Computed values

Within HSE06@PBE, GaAl2N3 in Immm (+2% biaxial strain in the (001) plane, other dimensions held) is found to have a computed VBM–CBM gap of 3.45 eV. Experiment gives GaAl2N3 (alloy, P63mc) a band gap of 4.87 eV (film, optical transmittance and reflectance).